At the isotropic Eliashberg theory in PBEsol level, orthorhombic WP shows a superconducting T_c within the isotropic approximation to Eliashberg theory of 0.7 K. Experimentally, WP (Pnma) has a superconducting temperature of 0.84 K (by electrical resistivity, on a single crystal).
According to HSE06 hybrid DFT, BeCN₂ (#119) has an ε_s of 6.
According to HSE06 hybrid DFT, AlPN₂ (#9) has a calculated band gap of 3.1 eV.
According to anisotropic Eliashberg theory in PBEsol, Hf2BeZnB (Amm2) has a T_c (aniso. Eliashberg) of 0.0 K.
At the r²SCAN+rVV10 level, Pd₄RbS₂ (#65) shows an E_form of -0.5 eV/atom.
According to r²SCAN+rVV10, Li2CeIBr5 (Cm) has a mean atomic volume of 30 Å3/atom.
At the r2SCAN meta-GGA level, InKO₂ (#166) shows an electron effective mass for density of states calculations of 0.33 m_e, an electron effective mass in the lightest direction of 0.30 m_e, a maximum directional electron effective mass of 0.42 m_e, an energy separation to the next conduction band at the CBM of 3.79 eV, a m*_DOS,h of 10.99 m_e and a hole effective mass in the lightest direction of 1.63 m_e.
At the r2SCAN meta-GGA level, Ir₅Sc₂P₂ (#123) shows an E_form of -1.0 eV/atom.
According to r²SCAN+rVV10, HgTaS2 (Pbcm) has a density ρ of 8.62 g/cm³, an energy relative to competing phases of -16 meV/atom, a cohesion energy of 4.73 eV/atom and a DOS at E_F of 0.46 per eV per atom.
At the r²SCAN+rVV10 level, Ga₃Zn₂Li₂P₅ (#119) shows a mean atomic volume of 18 Å3/atom.
According to HSE06 hybrid DFT, NbI₂Cl₃ (#2) has a calculated band gap of 2.0 eV.
At the r²SCAN+rVV10 level, SbAsTe₂I₂ (#156) (remark: without LO-TO splitting) shows a highest optical phonon frequency at Γ of 207 1/cm.
According to r²SCAN+rVV10, TlLu2CuTe4 (R3m) has a net spin moment of 0.0 μ_B/atom.
At the r2SCAN meta-GGA level, SrMg2Bi2 (P-3m1) shows a density ρ of 5.73 g/cm³, an energy relative to competing phases of -107 meV/atom and a cohesion energy of 2.72 eV/atom.
According to r²SCAN+U, FeNi₂LiO₄ (#139) has an E_form of -1.6 eV/atom.
At the r2SCAN meta-GGA level, InHgLu (#186) shows a net spin moment of 0.0 μ_B/atom.
At the r2SCAN meta-GGA level, AuAgI₂ (#5) shows a mean atomic volume of 34 Å3/atom.
According to r²SCAN+rVV10, PtCs₂At₆ (#139) has a net spin moment of 0.0 μ_B/atom.
According to r2SCAN meta-GGA, Ca2PtO4 (Cmmm) has an E_form of -2.2 eV/atom.
According to Boltzmann equation in PET-OMAD (on a structure that the potential relaxed and DFT didn't), MgCl₂ (#58) (temperature: 300) has a phonon mean free path at 50% cumulative lattice thermal conductivity at 300 K (BTE, machine-learning potential) of 6.5 nm.
According to DFT (PBEsol), Ta₂MgPbO₆ (#146) has a net spin moment of 0.0 μ_B/atom.
At the r2SCAN meta-GGA level, defect chalcopyrite Ga₂CdSe₄ shows a density ρ of 5.16 g/cm³, an energy relative to competing phases of -19 meV/atom and a cohesion energy of 3.16 eV/atom. In the lab, it shows a density of 5.32 g/cm³ (defect chalcopyrite).
According to HSE06 hybrid DFT, SiSeS (Cmmm) has an E_form of -0.6 eV/atom.
At the a learned potential, quasi-harmonic to first order, on a structure that the potential relaxed and DFT didn't level, Ta₂RhAlO₈ (#44) shows a direction-averaged linear CTE at 300 K (MLIP) of 3.6 10⁻⁶/K, an average linear CTE (300–1000 K, MLIP) of 4.9 10⁻⁶/K, an average Grüneisen parameter at 300 K from a machine-learning potential of 0.93, a (∂P/∂T)_V at 300 K from a machine-learned interatomic potential of 2.56 MPa/K, a linear thermal expansion coefficient along the a axis at 300 K from a machine-learning potential of 3.1 10⁻⁶/K and a MLIP-predicted axial thermal expansion coefficient α_b at 300 K of 2.1 10⁻⁶/K.
According to r2SCAN meta-GGA, Ca4Al6O13 (I-43m) has a net spin moment of 0.0 μ_B/atom.
At the at 0 K, r²SCAN level, RbSeO₂F (#40) shows a maximum clamped Pockels coefficient r^S of 10.59 pm/V, a clamped n³r along the optimal direction of 39.5 pm/V and a max. n³r^S/ε (ε parallel to the field) of 7.45 pm/V.
According to r2SCAN meta-GGA, LiMgGa2 (I4/mmm) has a width of the hyperbolic energy window of 0.00 eV, a C*_ab of 6, a color coordinate L* of 89, a CIELAB a* of 6, a b* of 1 and a smallest principal value of ħω_p of 7.99 eV.
At the r2SCAN meta-GGA level, Ca₄GeSeS₄ (#79) shows an E_form of -2.0 eV/atom.
At the time-dependent LDA level, BaEuS6 (P-4) shows a main peak position of the TDDFT energy-loss function of 21.8 eV.
According to r²SCAN+rVV10, NaScIn2F6 (Fm-3m) has an E_form of -3.0 eV/atom.
At the r²SCAN+rVV10 level, MgTe (#194) shows a net spin moment of 0.0 μ_B/atom.
At the r2SCAN meta-GGA level, BaAg (Pnma) shows a density ρ of 5.63 g/cm³, an energy relative to competing phases of -21 meV/atom, a cohesion energy of 2.72 eV/atom and a DOS at E_F of 0.66 per eV per atom. In experiments on it, the density is 5.68 g/cm³ (FeB type, X-ray diffraction).